## SrAc2S2H4 (space group I4/mmm)
r2SCAN+D3(BJ)-ATM results
E_form: -1.47 eV atom⁻¹

## CdAlSbTe (space group R3m)
DFT-LDA results
computed band gap: 1.08 eV

## Co3Ni (space group Pm-3m), at 6 gigapascals
PET-OMat-S (machine-learned potential) results
remark: without LO-TO splitting
highest Γ-point phonon frequency: 275 1/cm

## Na2PtSe2 (space group Cmc2_1), uniaxial [010] strain of -1.2%
r²SCAN results
computed band gap: 1.13 eV

## CaLaCu4 (space group Imm2), keeping the CaLaAu4 lattice
LDA (VWN) results
mean density of states in a window of roughly ±0.2 eV centred on E_F: 0.602 states/eV per atom

## RbCsSc2Te4 (space group P-6m2)
PET-MAD-S 1.6 (machine-learned potential) results
elastic tensor component C44: 21.15 GPa
Hill-averaged Poisson ratio: 0.237
aggregate compressional wave velocity V_P: 3.497 km/s
polycrystalline transverse sound velocity: 2.053 km/s
Debye temperature from elastic wave velocities: 206.9 K

## CaCdZnO3 (space group P2_1/m)
PET-OMAD-S (machine-learned potential) results
Hill-averaged shear modulus G_H: 51.04 GPa
VRH Young's modulus: 136.3 GPa
Hill-averaged Poisson ratio: 0.336
aggregate compressional wave velocity V_P: 5.783 km/s
polycrystalline transverse sound velocity: 2.876 km/s
Debye temperature from elastic wave velocities: 420.6 K

## Al5C3N (space group P6_3mc), uniaxial [11-20] strain of +0.5%
vdW-DF3-opt2 results
elastic strain energy: 0.238 meV/atom
uniaxial stress σ (positive in tension): 1.402 GPa

## AgCdPO4 (space group I-4), on the lattice of NaCdPO4
GGA-PBEsol results
remark: without LO-TO splitting
highest Γ-point phonon frequency: 988 1/cm

## NiGa2S4 (space group C2/m), -1.5% uniaxial strain along [010]
PBEsol+DMFT results
maximum long-time d-shell magnetic moment in the paramagnetic phase: 1.766 μB
largest instantaneous d-electron local moment: 1.843 μB

## chalcopyrite MgSiN2 (space group I-42d)
PBEsol on HSE06 bands + spin-orbit coupling results
orientation-averaged electron mobility at 300 K: 280.0 cm2/V·s
electron mobility in the ab plane at 300 K: 290.7 cm2/V·s

## SbTe2 (space group C2/m)
DFT-LDA results
E_form: -0.05 eV atom⁻¹

## ordered Zn0.25Hg0.75Se (space group Cm)
r²SCAN results
average volume per atom: 27.7 Å^3/atom

## TlBiS2 (space group R3m)
WC results
computed band gap: 0.72 eV
expt.: TlBiS2 (R-3m): band gap 0.4 eV

## orthorhombic CaZrO3 (space group Pnma)
G0W0+BSE results
binding energy of the lowest zero-momentum exciton: 0.604 eV
E_opt (first bright exciton): 5.264 eV
index of refraction n at a wavelength of 589 nm accounting for electron-hole attraction: 2.074
expt.: refractive index 2.05 (orthorhombic perovskite, at 589 nm, least principal value)

## Sn3SeS5 (space group P3m1), -0.75% biaxial strain in the (0001) plane
PET-MAD-S 1.6+D3(BJ) (machine-learned potential) results
softest optical mode frequency at q = 0 (negative if unstable): 21.19 1/cm

## TiO2 (space group C2/m)
SevenNet-l3i5 (machine-learned potential) results
average volume per atom: 12.1 Å^3/atom
expt.: TiO2 (P42/mnm): volume 10.41 Å³/atom (diffraction)

## VZnAl2 (space group I-4m2)
HISS results
elastic tensor component C13: 55.40 GPa
elastic tensor component C33: 259.0 GPa
elastic tensor component C44: 93.55 GPa
Hill-averaged Poisson ratio: 0.253
aggregate compressional wave velocity V_P: 6.838 km/s
polycrystalline transverse sound velocity: 3.933 km/s

## NiO2F2 (space group P-1)
rVV10 results
remark: doubtful
electron band mass: 2.83 m_e

## SrLaNi2N2 (space group P-4m2)
vdW-DF-cx results
magnetic moment per atom: 0.05 μB/atom

## SnPtS2Te2 (space group P3m1), +2% biaxial strain in the (0001) plane, other dimensions held
rVV10 results
remark: doubtful: it relaxed to a cell whose proportions differ from the given one's by over 8%; without LO-TO splitting
highest Γ-point phonon frequency: 242 1/cm

## Ta2GaC (space group R-3m)
r²SCAN results
phonon-limited in-plane resistivity ρ_ab at 300 K: 30.53 uOhm cm
c-axis electron-phonon resistivity at 300 K: 35.70 uOhm cm
electron-phonon coupling strength λ: 0.851
electronic MFP λ_e (T = 300 K): 3.853 nm

## RbK2LaBr6 (space group R3)
MACE-MPA-0+D3(BJ) (machine-learned potential) results
average volume per atom: 40.9 Å^3/atom

## RbNaZnO2 (space group C2/m)
GGA-PBEsol results
remark: doubtful
m_h* (harmonic average over directions): 1.073 m_e